tetragonal TlLaF₄ in P4/mmm, No. 123 by TM -> theoretical minimum direct band gap 3.998 eV
Y3CuSnS7 in P63 by mBEEF -> theoretical minimum direct band gap 1.942 eV
PbZnBr2I2 in C2/m by HSE06+D3(BJ) -> theoretical minimum direct band gap 3.321 eV, hole conductivity effective mass (directional harmonic mean) 0.626 m0, polycrystalline shear modulus in the Voigt-Reuss-Hill approximation 10.23 GPa, E_VRH 26.47 GPa, ν_H 0.294
BaMg2Pb3S6 in C2/m by MS0 -> theoretical minimum direct band gap 1.498 eV
monoclinic Ba₂P₂O₇ in C2/m, No. 12, at the lattice parameters of Sr₂P₂O₇ by DFT-LDA -> theoretical minimum direct band gap 4.810 eV
trigonal RbAu₃S₂ in P3̄m1, No. 164, at the lattice parameters of RbAu₃Se₂ by HSE06 hybrid DFT -> theoretical minimum direct band gap 3.179 eV
tetragonal GaB₂N₂P in I4̄m2, No. 119, -1% isotropic strain within the (110) plane by HSE06 hybrid DFT -> theoretical minimum direct band gap 1.914 eV
monoclinic Au₂InAlS₂Se₂ in C2, No. 5 by M06-2X -> theoretical minimum direct band gap 5.127 eV
PbHfO3 in R3m, -0.75% biaxial strain in the (0001) plane by N12-SX -> theoretical minimum direct band gap 4.334 eV [measured: unstrained PbHfO3 (perovskite, Pbam): band gap 3.4 eV (optical measurement)]
CdPb4S2Se3 in Imm2, on the lattice of CdHg4S2Se3 by HSE06 hybrid DFT -> theoretical minimum direct band gap 0.352 eV
HfZrSe4 in C2/m by HSE06 hybrid DFT -> theoretical minimum direct band gap 1.047 eV
monoclinic Sr₂Ca₂Mg₂AsP₃ in Cm, No. 8, +0.75% shear deformation between [001] and [010] by BEEF-vdW -> theoretical minimum direct band gap 1.519 eV
chalcopyrite MgSiAs₂ by DD-RSH-CAM -> theoretical minimum direct band gap 1.860 eV [measured: band gap 1.83 eV]
rhombohedral In₂Al₅P₃As₄ in R3m, No. 160, -4.5% strain applied along the [0001] axis by HSE06 hybrid DFT -> theoretical minimum direct band gap 2.050 eV
tetragonal Be₄ZnSe₅ in I4̄m2, No. 119 by HSE06 hybrid DFT -> theoretical minimum direct band gap 3.495 eV
SrCaI4 in Cmmm by GW (G₀W₀@r2SCAN) -> theoretical minimum direct band gap 6.168 eV